Calculated properties

## CuMgNCl in I-4m2
PBE results
lattice constant a: 4.663 Å
lattice constant c: 10.26 Å
density: 4.090 g/cm³
mean distance to the nearest neighbour: 2.129 Å

## TiNF (titanium nitride fluoride) in F-43m, in the HfNF lattice
LDA results
calculated smallest direct gap: 1.973 eV

## BiSbTe3, sheet, +0.8% biaxial strain in its plane
HSE06@PBE results
ionization energy: 5.3 eV

## ordered Ba0.5Sr0.5ZrO3 in Imm2, (010) in-plane biaxial strain of -3%, no out-of-plane cell relaxation
revPBE results
electron effective mass: 0.69 electron masses

## ordered In0.5Ga0.5Se, freestanding sheet, under an in-plane biaxial strain of +1.5%
PBE results
calculated smallest direct gap: 1.266 eV

## VSiCSn in R3m
rev-vdW-DF2 results
volume: 16 Å³ per atom

## ThRh2Si2 in I4/mmm, +2.4% biaxial strain in the (100) plane
PET-OMat-S (machine-learned potential) results
volume: 18 Å³ per atom

## 1T-platinum diselenide in P-3m1
PBE+D3(BJ) results
lattice constant a: 3.772 Å
lattice constant c: 4.808 Å
density: 9.897 g/cm³
mean distance to the nearest neighbour: 2.527 Å
shortest distance from Se to its first shell of neighbours: 2.527 Å
longest distance from Se to its first shell of neighbours: 2.527 Å
lab value: a = 3.728, c = 5.081 Å (Cd(OH)2 type, 293 K, X-ray powder diffraction), density = 9.53 g/cm³

## PdAu5Al6 in C2/m
PBEsol results
formation energy: -0.4 eV per atom

## L12-ordered PtFe3
LDA results
magnetic moment: 2.1 μB per atom
lab value: Fe0.75Pt0.25 (alloy, Fm-3m): saturation moment per atom = 2.2 μB (magnetization)

## TiTaO4 in Pmmm
SCAN results
magnetic moment: 0.1 μB per atom

## Al6PAs5 in P3m1
SevenNet-l3i5 (machine-learned potential) results
bulk modulus: 68 GPa

## AlGaO3 in Pmn2_1, +1% (001) biaxial strain
LDA results
electron effective mass: 0.39 electron masses

## HfScC2 in R-3m
PBEsol results
density: 8.336 g/cm³
mean distance to the nearest neighbour: 2.298 Å
lattice constant a: 3.266 Å
lattice constant c: 16.01 Å
mean distance from the Hf site to its 6 nearest neighbours: 2.286 Å

## Ga5InN6 in Cm, uniaxially strained by +1% along [100]
MACE-MPA-0 (machine-learned potential) results
energy relative to the unstrained cell: 0.863 meV/atom
uniaxial stress, positive in tension: 2.290 GPa

## Ga2Fe15Tm2C3 in R-3m
PBE results
formation energy: -0.1 eV per atom

## NiAs-type titanium monoselenide
LDA results
lowest optical phonon at the zone centre (negative if imaginary): 179.5 cm⁻¹

## GeSi3O8 in C2
LDA results
lowest optical phonon at the zone centre (negative if imaginary): 83.05 cm⁻¹

## GaIn2As2Sb in P3m1
PBEsol results
density of states within about 0.2 eV of the Fermi level: 0.062 states/eV per atom

## t-hafnium oxide, +4.5% shear deformation between [001] and [100]
PW91 results
energy relative to the unstrained cell: 1.091 meV/atom
shear stress: 0.635 GPa

## MoNbN2 in P-6m2, at a pressure of 2.5 GPa
r2SCAN results
change in volume: -0.735 %

## La2YAlO6 in C2/m
r²SCAN+rVV10 results
hole mass (harmonic mean over directions): 1.355 m_e

## Sc2YLaO6 in Pm
PBE results
shortest distance from Sc to its first shell of neighbours: 1.949 Å
longest distance from Sc to its first shell of neighbours: 2.409 Å

## Ti2ZrPb3O9 in Cmmm
HSE06 results
calculated band gap: 3.3 eV

## Hf3NbO8 in C222, uniaxially strained by +2.4% along [100]
PBEsol results
calculated band gap: 0.0 eV

## Fe3Mn3Ge2 in P-6m2, uniaxially strained by -1.5% along [0001]
PBEsol results
volume: 11 Å³ per atom

## Ba2SiVS6 in P-3m1
PBEsol results
remark: doubtful
spin polarisation near the Fermi level: 97.28 %
largest spin moment on one atom: 0.978 μB

## ordered Mg0.5Hg0.5S in R3m
PET-MAD-S 1.6 (machine-learned potential) results
volume: 24 Å³ per atom

## ordered Sn0.25Si0.25Ge0.5 in I-42d, uniaxially strained by +2% along [001]
GFN1-xTB (tight binding) results
lowest optical phonon at the zone centre (negative if imaginary): 44.11 cm⁻¹

## AgSbNb2O7 in I-4m2, at 2.5 GPa
PBE results
calculated smallest direct gap: 1.230 eV

## GaVO4 in I-4m2
PBE results
calculated band gap: 0.5 eV

## AlIr4Ti in F-43m
MACE-MPA-0 (machine-learned potential) results
formation energy: -0.2 eV per atom